Calculated properties

Compound & Space group & System & Theory & Remark & Result & lab value \\
\hline
Hf3Sn & I4/mmm & (112) facet & r2SCAN & - & surface energy 1.6 J/m2 & - \\
ScMg2Ni & I4/mmm & - & r2SCAN & - & energy of formation -0.2 eV/atom & - \\
w-aluminium nitride & - & - & r2SCAN & - & bulk modulus 210 GPa & bulk modulus = 210 GPa (wurtzite, 300 K, adiabatic, derived from single-crystal stiffnesses) \\
MgSb4Se7 & P-3m1 & temperature: 900, bands: hse06, carriers: holes, doping: 19 & AMSET without the carriers' screening of phonons (r²SCAN's bands fitted to HSE06's, with spin-orbit coupling) & - & Seebeck coefficient with 10¹⁹ holes per cm³ at 900 K by AMSET 237 μV/K; peak power factor with holes at 900 K by AMSET 5.1 μW/(cm K²); peak power factor with holes at 900 K by AMSET along the best axis 7.9 μW/(cm K²); ratio of the best axis's peak power factor with holes at 900 K by AMSET to the worst axis's at that doping 7.8; peak figure of merit with holes at 900 K for an assumed lattice 0.24 & - \\
HfTiN & Pmn2_1 & - & r2SCAN & - & density 9.62 g/cm³; energy above competing phases 50 meV/atom; cohesive energy 6.64 eV/atom; states at Fermi level 0.44 per eV per atom & - \\
BaMg5Au3 & Cmcm & (041) facet & r2SCAN & - & surface energy 0.8 J/m2 & - \\
Sc2Ru12P7 & P-6 & - & r2SCAN & - & coherence length without defects in r2SCAN 193 nm; London penetration depth without defects in r2SCAN 116 nm; product of λ and the phonons' mean square energy in r2SCAN 366 meV²; logarithmic mean energy of the phonons that couple 22.8 meV & - \\
LaIn4 & Imma & - & r2SCAN & - & shear modulus 25 GPa; Young's modulus 65 GPa & - \\
Fe7Pt6 & R-3m & (10-17) facet & r2SCAN & - & surface energy 2.1 J/m2 & - \\
La4GeTe3 & Cmmm & - & r²SCAN+rVV10 & - & least plasma energy over polarisations 3.15 eV; ratio of the second-greatest to the greatest of the three principal plasma energies 0.99; share of sunlight that a flat surface absorbs 64 %; transmittance of daylight through a film 200 nm thick 0.00 %; plasmonic quality −ε1/ε2 at 555 nm 0.00; reflectance at 555 nm 27 % & - \\
Sr2Zn3O5 & Amm2 & carriers: both & HSE06 & - & least vertical distance from the electrons' band to the next, near its edge, in HSE06, up to 5 eV 2.72 eV; hole mass in HSE06, in the lightest direction 2.81 mₑ; hole mass in HSE06, in the heaviest direction 6.65 mₑ; assured density-of-states mass of the holes in HSE06 3.82 mₑ; complexity factor of the holes in HSE06 3.1; assured complexity factor of the holes in HSE06 1.4 & - \\
ZrSnTe & P4/nmm & - & r2SCAN & - & density 7.60 g/cm³; energy above competing phases -31 meV/atom; cohesive energy 4.50 eV/atom; states at Fermi level 0.22 per eV per atom & density = 7.826 g/cm³ (tetragonal, calculated from X-ray cell) \\
low-temperature monoclinic bismuth orthophosphate & - & temperature: 300 & HSE06 & - & lattice thermal conductivity in its best direction at 300 K by the Boltzmann equation in HSE06 1.49 W/(m K); mean lattice thermal conductivity with one isotope of each element at 300 K by the Boltzmann equation in HSE06 1.20 W/(m K); share of the heat-carrying phonons' scattering that is by four-phonon collisions at 300 K by the Boltzmann equation in HSE06 17.5 %; free path beyond which half of the heat is carried at 300 K by the Boltzmann equation in HSE06 1.3 nm; lattice thermal conductivity along a at 300 K by the Boltzmann equation in HSE06 1.45 W/(m K); lattice thermal conductivity along b at 300 K by the Boltzmann equation in HSE06 1.10 W/(m K) & - \\
Gd2Mo4O15 & P-1 & - & r²SCAN+U & the magnetic order is undecided & net moment 0.0 μB/atom & - \\
CuZn3InS5 & C222_1 & - & r2SCAN & - & net moment 0.0 μB/atom & - \\
rhombohedral Bi2Te3 & R-3m & - & AMSET without the carriers' screening of phonons (r²SCAN's bands fitted to HSE06's, with spin-orbit coupling) & - & Seebeck coefficient with 10¹⁹ holes per cm³ at 600 K by AMSET -16 μV/K; rate at which polar phonons scatter holes in the pure crystal at 600 K 117.7 per ps; share of polar phonons in the pure crystal's scattering of holes at 600 K 80 % & - \\
Ba3SrCa2W2O12 & P1 & - & r²SCAN+rVV10 & - & net moment 0.0 μB/atom & - \\
La2O2(SO4) & C2/c & - & HSE06 & - & calculated band gap 6.8 eV & band gap = 5.3 eV (monoclinic) \\
Ba2PdSi3 & Fmmm & - & r2SCAN & - & bulk modulus 62 GPa & - \\
Ba2MgCd6 & P-3m1 & - & r2SCAN & - & volume 29 Å³/atom & - \\
Zn2SnSiP4 & I-4 & temperature: 300 & HSE06 & - & lattice thermal conductivity along c at 300 K by the Boltzmann equation in HSE06 25.61 W/(m K) & - \\
thallium bismuth diselenide & R-3m & temperature: 600, bands: hse06, doping: 19 & Boltzmann transport in two models of scattering (r²SCAN's bands fitted to HSE06's, with spin-orbit coupling) & - & two-signed Seebeck coefficient at 600 K -9 μV/K & - \\
TiO & Fm-3m & (100) surface & PBEsol & - & work function 2.0 eV & TiO (phase not stated): work function = 4.7 eV (photoemission spectroscopy) \\
LuCu4In & F-43m & - & r²SCAN, from the Fermi surface & - & mean plasma frequency 2.01 eV & - \\
kesterite-type copper magnesium tin sulfide & - & - & HSE06 & - & calculated band gap 1.5 eV & Cu2MgSnS4 (I-4): band gap = 1.55 eV (film, optical absorption) \\
Zn4O(AsO4)2 & P2_1/c & - & r²SCANh & without LO-TO splitting & top optical phonon 930 cm-1 & - \\
NaAl5Ti2O12 & Pbam & - & HSE06 & - & energy of formation -3.1 eV/atom & - \\
zirconium pentatelluride & Cmcm & - & optB86b-vdW & - & volume 33 Å³/atom & - \\
La(CN2)F & Cmcm & - & HSE06 & - & calculated band gap 4.0 eV & - \\
SmTi4N6 & Cmcm & - & r2SCAN & - & lowest plasma frequency of any direction 1.37 eV; highest plasma frequency of any direction 3.79 eV; plasma frequency along a 3.79 eV; plasma frequency along b 1.67 eV; plasma frequency along c 1.37 eV; root-mean-square Fermi velocity 4.08 10⁵ m/s & - \\
CuIn2AsTe2 & I-4m2 & - & Boltzmann equation in r²SCAN & without scattering by electrons & ratio of the best direction's lattice thermal conductivity to the worst's at 300 K by the Boltzmann equation in r2SCAN 1.45; lattice thermal conductivity in its worst direction at 300 K by the Boltzmann equation in r2SCAN 6.70 W/(m K); mean lattice thermal conductivity in r2SCAN at 300 K 8.7 W/(m K) & - \\
Dy3BiO3 & C2/m & - & r²SCAN+rVV10 & - & density 9.53 g/cm³; energy above competing phases 21 meV/atom & - \\